Calculated properties

Heusler TiRu2Sn by DFT-HSE06 -> average volume per atom 15.1 A^3/atom
Mg3Mn3Se4Te2 in P3m1, no. 156 by DFT-HSE06 (remark: not the ground state) -> average volume per atom 28.5 A^3/atom
F in I4/m, no. 87, at 2 gigapascals by PBEsol+D3(BJ) -> average volume per atom 12.4 A^3/atom
Al4N2PAs in I-4 by PET-OMat-S (machine-learned potential) -> average volume per atom 15.3 A^3/atom
Mg2PN3 in Cmc21 by DFT-r2SCAN -> average volume per atom 10.8 A^3/atom [expt.: volume = 10.87 Å³/atom (diffraction)]
Si4GeC3 in P-43m, no. 215 by TM -> average volume per atom 12.5 A^3/atom
WAg2Cu in P4/mmm, no. 123 by mBEEF -> average volume per atom 15.0 A^3/atom
Au3O in P-31m, no. 162 by r2SCAN-L -> average volume per atom 16.1 A^3/atom
SrMgZn2 in R-3m, no. 166 by DFT-HSE06 -> average volume per atom 26.3 A^3/atom
wurtzite ZnS in P6_3mc, no. 186 by PBEsol+U -> average volume per atom 18.4 A^3/atom [expt.: volume = 19.81 Å³/atom (diffraction)]
HgZnPb2Bi4 in I-4, no. 82 by SevenNet-l3i5 (machine-learned potential) (remark: doubtful: it relaxed to a cell whose proportions differ from the given one's by over 8%) -> average volume per atom 39.4 A^3/atom
Mg2GeO4 in Imma, -1% uniaxial strain along [001] by GAM -> average volume per atom 10.6 A^3/atom [expt.: unstrained Mg2GeO4 (Fd-3m): volume = 10.01 Å³/atom (diffraction)]